Computed values

With GGA-PBE, we obtain for chalcopyrite LiInTe2 in I-42d a volume of 34.4 Å³/atom.
Measurements on Hg2SO4 (P2/c) find a volume of 16.61 Å³/atom (diffraction). Calculations on Hg2SO4 in P2/c with optB86b-vdW yield a volume of 17.0 Å³/atom.
Calculations on HoMnO3 in P63cm, No. 185 with RPBE (remark: 4f moments left out) yield a net moment of 0.27 μB/atom.
With vdW-DF2, we obtain for LuCd4O(BO3)3 in Cm an energy of formation of -2.25 eV/atom.
Measurements on LiFePO4 (Pnma) find a refractive index of 1.702 (triphylite, at 589 nm, greatest principal value) and a size of the birefringence of 0.007 (triphylite, at 589 nm). Calculations on LiFePO4 in Pnma (on the r2SCAN+U structure) with r2SCAN+U with independent particles and HSE06's gap, at long wavelengths yield a refractive index of 1.71 and a birefringence of 0.0145.
With vdW-DF-cx, we obtain for Ag2MoI4O14 in C2/c a calculated least direct gap of 1.78 eV.
With r2SCAN+D4, we obtain for AuIn2 in Fm-3m an isotropic shear modulus of 22.8 GPa, an isotropic Young's modulus of 61.9 GPa, an isotropic Poisson's ratio of 0.357, an elastic constant C11 of 97.9 GPa, an elastic constant C12 of 59.7 GPa and an elastic constant C13 of 59.7 GPa.
As measured, ClTl (Pm-3m) has a bulk modulus of 23.6 GPa. With HSE, we obtain for ClTl in Pm-3m, No. 221 a bulk modulus of 23 GPa.
Measurements on BaFe2Se3 (Pnma) find an ordered moment of 2.75 μB (for Fe, at 5 K, by neutron diffraction, on a powder). With RPBE, we obtain for BaFe2Se3 in Pnma, No. 62 a spin moment of Fe of 2.99 μB.
Calculations on BaH2 in Pnma (on the r2SCAN structure) with RPA yield a cohesive energy of 2.77 eV per atom.
With r2SCANh, we obtain for BrCuSe3 in Pmna, No. 53 an elastic constant C33 of 50.2 GPa, an elastic constant C44 of 14.5 GPa and an elastic constant C66 of 6.8 GPa.
With LAK, we obtain for CdGe2OS6Sr2 in P-421m, No. 113 an energy of formation of -1.45 eV/atom.
With LC-ωPBE, we obtain for SrSn2Se4 in Fdd2 (on the r2SCAN+rVV10 structure) (remark: it relaxed far from the starting structure) a calculated least direct gap of 6.13 eV.
Measurements on EuPO4 (P21/c) find a bulk modulus of 127 GPa (polycrystal). Calculations on EuPO4 in P21/c with revPBE+D3 yield a bulk modulus of 99 GPa.
As measured, SrS (Fm-3m) has a band gap of 4.32 eV (an indirect gap, at an unstated temperature). Calculations on rock-salt SrS in Fm-3m with PBE0 yield a calculated band gap of 4.15 eV.
With rVV10, we obtain for Au3Hf in Pmmn, No. 59 an energy of formation of -0.46 eV/atom.
Experiment gives CoPt3 (Pm-3m) a C44 of 102 GPa (L12 ordered (Cu3Au type), single crystal, 300 K, inelastic neutron scattering). Calculations on L12-ordered CoPt3 with PBE0 yield an elastic constant C33 of 282 GPa, an elastic constant C44 of 127 GPa and an elastic constant C66 of 127 GPa.
Experimentally, PbS (Fm-3m) has a C44 of 24.8 GPa (galena, single crystal, 298 K). Calculations on galena (PbS) with DFT-LDA yield an elastic constant C33 of 162 GPa, an elastic constant C44 of 18.3 GPa and an elastic constant C66 of 18.3 GPa.
With vdW-DF3-opt2, we obtain for O29W10 in P2/m, No. 10 a net moment of 0.00 μB/atom.
Experimentally, RbBiGeS4 (monoclinic) has a band gap of 2.23 eV. Calculations on RbBiGeS4 in P21/c (on the r2SCAN+rVV10 structure) with PBE0 yield a calculated band gap of 3.25 eV.
When IK (Fm-3m) is measured, the zone-centre LO phonon is 139 cm⁻¹ (rock-salt, single crystal, from assignment of second-order Raman spectra). Calculations on rock-salt IK with PBE+D3 yield a highest phonon at Γ with LO-TO splitting of 140 cm⁻¹ and a LO phonon at Γ of 140 cm⁻¹.
As measured, GaPd (P213) has a formation enthalpy of -143.2 kJ/mol (powder, direct synthesis calorimetry). Calculations on FeSi-type GaPd with GGA-PBE yield an energy of formation of -0.65 eV/atom.
Calculations on gamma-CsI3Pb in Pnma, No. 62 (geometry: r2SCAN-rVV10) with PBEsol with ACBN0's U's yield a calculated band gap of 2.57 eV.
Measurements on LaTe (Fm-3m) find a formation enthalpy of -279.2 kJ/mol (298 K, Knudsen effusion mass spectrometry). With RPBE, we obtain for rock-salt LaTe an energy of formation of -1.56 eV/atom.